Calculated properties

Formula, Space group, System, Functional, Remark, Result, experiment
Pb2CGe(11-20) slab, R3m, 8.1-Å-thick slab, DFT-PBE, "doubtful: the cells may differ in a second way, such as a distortion that only some of them made, so their differences needn't come from the stated change", computed band gap 0.00 eV, -
Bi2Sb2SeS3Te2, Pm, -, PBE+D3(BJ), doubtful, hole eff. mass (directional harmonic avg.) 0.240 m0, -
CdZnSiO4, I212121, "phosphorus atom occupying an oxygen lattice site (PO) (site 2 of 2), 1 of 16 replaced", DFT-PBEsol, -, substitutional energy 5.14 eV, -
Al2Ti, Fm-3m, "(111) surface, 14.2 Å film", DFT-PBE, "doubtful: the cells may differ in a second way, such as a distortion that only some of them made, so their differences needn't come from the stated change", γ_surf 0.36 J/m², -
InGa3Al2P6, Pmm2, "zinc atom occupying an aluminum lattice site (ZnAl), 1 of 4 replaced", DFT-PBEsol, -, computed widest band gap in the vicinity of the Fermi level 1.240 eV; computed ε(lowest unoccupied) − ε(highest occupied) 0.000 eV, -
Ti4ZnSiC2, P-6m2, "neutral vacant titanium site (VTi) (site 2 of 2), 32-atom supercell, referenced to the pure elements", MACE-MPA-0 (machine-learned potential), -, formation enthalpy 4.16 eV, -
TaNb, Cmme, -, AM05, -, volume per atom 17.6 Å³ per atom, -
B27 iron monoboride(001) slab, -, 8.0-Å-thick slab, DFT-PBE, -, γ_surf 2.74 J/m², -
BaMg2, P63/mmc, "(10-10) surface, 11.2 Å film", DFT (LDA), -, ⟨dNN⟩ 3.248 Å; separation of the film's two opposite outermost atomic planes 9.313 Å; closest atom–atom distance 3.018 Å, -
Pb2SSe(100) slab, Pmmn, 8.6-Å-thick slab, WC, -, E_vac − E_CBM 3.50 eV, -
Ta2NbW3, Pm, -, DFT (LDA), -, volume per atom 16.2 Å³ per atom, -
SnSi3(110) slab, C2/m, 3.9 Å film with H-terminated surfaces, DFT-r2SCAN, -, "computed direct gap Eg,dir 3.723 eV", -
bismuth tellurochloride, P63mc, "(0001) biaxial strain ε∥ = +1.6%, ordered-cell indexing", PBE+D3(BJ), -, computed widest band gap in the vicinity of the Fermi level 1.070 eV; computed ε(lowest unoccupied) − ε(highest occupied) 1.070 eV, "unstrained BiTeCl (polar hexagonal layered, P63mc): band gap 0.7 eV (optical spectroscopy)"
HfPtGe2(100) slab, Pmn21, 7.7-Å-thick slab, DFT (LDA), doubtful: it includes the strain energy of another functional's geometry, γ_surf 1.72 J/m², -
2H-NbSe2, P63/mmc, "sheet, 1 layer", rev-vdW-DF2, -, formation enthalpy -0.79 eV atom⁻¹, -
barium zirconate, Cmmm, "niobium atom occupying a zirconium lattice site (NbZr), 16.7% Nb-doped, under +1.2% (110) epitaxial strain", DFT-PBE, -, length of lattice vector a 5.892 Å; cell parameter along the b axis 6.056 Å; cell parameter along the c axis 4.282 Å; average distance from the dopant site to its 6 nearest neighbors 2.061 Å; volumetric strain based on volume per atom -0.745 %, -
NaLi5Sb2, P3m1, -, DFT-PBEsol, -, longitudinal wave velocity of the polycrystalline aggregate 4.317 km s⁻¹; polycrystalline shear wave velocity 2.646 km s⁻¹; elastic-constant Debye temperature TD 315.3 K, -
rutile cobalt(II) fluoride, -, "neutral vacant cobalt site (VCo), simulation box of 24 atoms", DFT-PBE, -, total magnetization of the cell 23 μ_B; largest atomic spin magnetic moment 2.928 μ_B, -
TaPtAl2, Pmc21, "(010) surface, 5.7 Å film", DFT-PBEsol, -, work function Φ 4.02 eV, -
InGaS3(010) slab, Cc, 6.7-Å-thick slab, rSCAN, -, ionization energy 6.74 eV, -
Sn2GeSi5C4, Pm, -, DFT-PBE, doubtful: the cell and its end members may not have kept one structure, energy relative to the composition-weighted average of Ge3Si5C4 and Sn3Si5C4 in their Pm forms 59.89 meV per atom, -
anti-Ruddlesden-Popper Ca4P2O, -, -, DFT-HSE06, -, "computed direct gap Eg,dir 2.309 eV", -
3R-molybdenum diselenide, R3m, "isolated sheet, 2 ML", PBE+D3(BJ), -, average electron effective mass 0.68 m0, -
ZrTa4C5, I4/m, "neutral vacant carbon site (VC) (next to 4 Ta and 2 Zr), 30-atom supercell, referenced to the pure elements", DFT-PBEsol, -, formation enthalpy 0.61 eV, -